First-principles data

| Compound | Space group | Theory | Remark | Volume [Å³ per atom] | expt. |
|---|---|---|---|---|---|
| Ti | Fm-3m | MEAM (force field) | - | 17 | Ti (P63/mmc): volume 17.64 Å³/atom (diffraction) |
| In2GaAlSb4 | Cm | PET-OMAD-S (machine-learned potential) | - | 32 | - |
| CdSe<sub>2</sub>Zn | P3m1 | LDA | - | 25 | - |
| double perovskite Ba<sub>2</sub>LiO<sub>6</sub>Re | Fm-3m | PBEsol | - | 13 | - |
| InAlSe3 | R32 | PBE | - | 24 | - |
| O<sub>6</sub>Si<sub>2</sub>Ti | C2/c | PET-MAD-S 1.6 (machine-learned potential) | - | 12 | - |
| Sc2AlN3 | C2/c | PET-OMat-S (machine-learned potential) | - | 11 | - |
| ScCl<sub>3</sub> (scandium chloride) | R-3 | r2SCAN+D3(BJ) | - | 26 | volume 26.11 Å³/atom (293 K, diffraction) |
| Si2CGe | Pmc21 | PBE | - | 15 | - |
| AgP<sub>2</sub> (silver diphosphide) | P2<sub>1</sub>/c | PET-OMAD-S (machine-learned potential) | - | 18 | volume 18.76 Å³/atom (diffraction) |
| Cu<sub>2</sub>Ni | Fm-3m | SevenNet-l3i5 (machine-learned potential) | - | 14 | - |
| delafossite AgAlO2 | R-3m | WC | - | 11 | AgAlO2 (P63/mmc): volume 11.09 Å³/atom (diffraction) |
| SSeZn<sub>2</sub> | P3m1 | Stillinger-Weber (force field) | - | 21 | - |
| BaCaTa₂O₆ | #225 | PBEsol | - | 13 | - |
| GeN<sub>2</sub>OSi | Cm | PBEsol | - | 13 | - |
| MgPb | Pmma | EAM (force field) | doubtful: it relaxed to a cell whose proportions differ from the given one's by over 8% | 26 | - |
| Ge<sub>3</sub>N<sub>8</sub>SiSn<sub>2</sub> | Pm | PBE | - | 14 | - |
| NiSi<sub>2</sub> (nickel disilicide) | Fm-3m | LDA | - | 13 | volume 13.17 Å³/atom (diffraction) |
| Y2ScAlN4 | R3m | MACE-MPA-0 (machine-learned potential) | - | 12 | - |
| BiPd | P63/mmc | PET-MAD-S 1.6 (machine-learned potential) | - | 23 | volume 22.04 Å³/atom (diffraction) |
| beta-strontium disilicide | - | PBEsol | - | 22 | volume 22.63 Å³/atom (diffraction) |
| B<sub>2</sub>NP | P3m1 | PET-OMAD-S (machine-learned potential) | - | 9 | - |
| TiWN2 | Imm2 | MACE-MPA-0 (machine-learned potential) | - | 10 | - |
| Na2TaNbO6 | P4/m | PBE | - | 12 | - |